Computed values

At the DFT (PBEsol) level, Mn2CoPd intermetallic (P4/mmm) (uniaxially strained by +2% along [001]) shows a unit cell dimension a of 2.902 Å, a unit cell dimension c of 6.123 Å, a ρ of 8.863 g/cc, an average nearest-neighbour interatomic distance of 2.521 Å, a minimum first-shell distance around Co of 2.479 Å and a maximum distance from Co to its first-shell neighbors of 2.479 Å.

According to rev-vdW-DF2, PbGe2SnTe5 (P3m1) (at 2 GPa) has a unit cell dimension a of 4.208 Å, a unit cell dimension c of 16.85 Å, a ρ of 7.127 g/cc, an average nearest-neighbour interatomic distance of 2.934 Å, a minimum first-shell distance around Te of 2.861 Å and a maximum distance from Te to its first-shell neighbors of 3.111 Å.

According to PBE+U, YCrTeO6 (P-31c) has a unit cell dimension a of 5.187 Å and a unit cell dimension c of 9.802 Å.

According to DFT (PBEsol), BaAl2ZrO6 (barium aluminum zirconium oxide) (P4/mmm) has a unit cell dimension a of 3.742 Å, a unit cell dimension c of 7.463 Å, a ρ of 6.014 g/cc and an average nearest-neighbour interatomic distance of 1.998 Å.

At the DFT (PBEsol) level, HfTi7N4 (hafnium titanium nitride) (Imm2) shows a unit cell dimension a of 6.067 Å, a b of 6.941 Å, a unit cell dimension c of 7.086 Å, a ρ of 6.339 g/cc, an average nearest-neighbour interatomic distance of 2.059 Å and a minimum first-shell distance around N of 2.031 Å.

At the DFT (PBE) level, Fe2AlB2 (Cmmm) (-1.6% biaxial strain in the (001) plane) shows a unit cell dimension a of 2.868 Å, a b of 10.85 Å, a unit cell dimension c of 2.889 Å, a ρ of 5.923 g/cc, an average nearest-neighbour interatomic distance of 1.991 Å and a minimum first-shell distance around Al of 2.231 Å. In experiments on Fe2AlB2 (orthorhombic Fe2AlB2 type, Cmmm), a = 2.926, b = 11.025, c = 2.871 Å (300 K, X-ray powder diffraction, on the paper's own axes).

At the DFT (PBEsol) level, NbSiC2 (P3m1) shows a unit cell dimension a of 3.201 Å, a unit cell dimension c of 16.41 Å, a ρ of 4.963 g/cc and an average nearest-neighbour interatomic distance of 1.961 Å.

According to DFT (PBEsol), Sr2ZrSnO6 (strontium zirconium tin oxide) (P4/mmm) (external pressure of 2.5 GPa) has a unit cell dimension a of 5.753 Å, a unit cell dimension c of 4.097 Å, a ρ of 5.894 g/cc, an average nearest-neighbour interatomic distance of 2.200 Å and a ⟨d⟩ from the Zr site to its 6 NNs of 2.047 Å.

According to PBE+U, Eu2Ni2Sn intermetallic (P4/mbm) has a unit cell dimension a of 7.106 Å and a unit cell dimension c of 4.449 Å.

According to DFT (PBE), tetragonal SrTiO3 (I4/mcm) (-1.2% biaxial strain in the (001) plane) has a unit cell dimension a of 5.497 Å, a unit cell dimension c of 7.971 Å, a ρ of 5.060 g/cc, an average nearest-neighbour interatomic distance of 2.099 Å, a minimum first-shell distance around Sr of 2.637 Å and a maximum distance from Sr to its first-shell neighbors of 2.939 Å. In the lab, unstrained SrTiO3 (I4/mcm) shows a = 5.507, c = 7.796 Å (50 K). In the lab, unstrained SrTiO3 (Pm-3m) shows a density of 5.13 g/cm³ (specific gravity).

At the DFT (PBEsol) level, Al4SnSiO10 (Amm2) shows a unit cell dimension a of 9.647 Å, a b of 3.582 Å, a unit cell dimension c of 9.399 Å, a ρ of 4.241 g/cc and an average nearest-neighbour interatomic distance of 1.831 Å.

According to r2SCAN meta-GGA, BaSrHfZrO6 (F-43m) has a unit cell dimension a of 8.315 Å, a ρ of 6.825 g/cc, an average nearest-neighbour interatomic distance of 2.244 Å, a minimum first-shell distance around Sr of 2.940 Å and a maximum distance from Sr to its first-shell neighbors of 2.940 Å.